Within RPBE, Ge1 Hf1 Ni1 in P4/nmm (cell parameters taken from PdNiGe) is found to have a DOS within ~0.2 eV of EF of 0.433 states/eV per atom.

Within r2SCAN, Ga2ScBN4 in Pm (remark: doubtful) is found to have a hole conductivity effective mass (directional harmonic mean) of 0.801 m_e.

Within PBEsol, TaP in P-6m2 is found to have a crystallographic density Dx of 11.36 g/cm^3, an avg. NN distance rNN of 2.519 Å, a lattice constant a of 3.283 Å, a lattice constant c of 3.319 Å and an average distance from the P site to its 6 nearest neighbors of 2.519 Å. Experimentally, TaP (α) has a density of 11.04 g/cm³ (X-ray).

Within PBEsol, PbF2 (lead(II) fluoride) in P4_2/mnm is found to have a ΔE relative to Pnma of 62.79 meV per atom.

InBP2 in P-4m2 was studied in PBEsol+D3(BJ), where its atomic volume equals 17 Å^3/atom.

Within LDA, Hg1 Mg1 Se1 Te1 in Pmm2 is found to have a theoretical VBM–CBM gap of 0.2 eV.

Within GFN1-xTB (tight binding), C4 Ge3 Si5 in P3m1 (remark: without LO-TO splitting) is found to have a highest-frequency Γ mode without LO–TO splitting of 905 1/cm.

Within r2SCAN, Mo3 Nb1 Ta1 in R3m (uniaxial strain ε = +3.6% along [1-100]) is found to have an atomic volume of 17 Å^3/atom.

Within PBE, InN (indium nitride) (at 0.5 GPa) is found to have an atomic volume of 16 Å^3/atom. In the lab, InN (P63mc) at ambient pressure shows a volume of 15.39 Å³/atom (diffraction).

3C-silicon carbide in F-43m (under uniaxial strain of -1.5% in the [001] direction, other dimensions fixed) was studied in PBE, where its hole conductivity effective mass (directional harmonic mean) equals 0.492 m_e, its strain energy equals 2.888 meV per atom and its uniaxial normal stress (compression negative) equals -5.799 GPa. Measurements on unstrained SiC (3C, F-43m) find a hole mass of 0.45 m_e.

In2 N1 P1 in P-6m2 was studied in rev-vdW-DF2, where its Fermi velocity averaged over the Fermi surface equals 2.238 10⁵ m/s.

Ga1 N4 Sc3 in Cm was studied in PBE, where its atomic volume equals 13 Å^3/atom.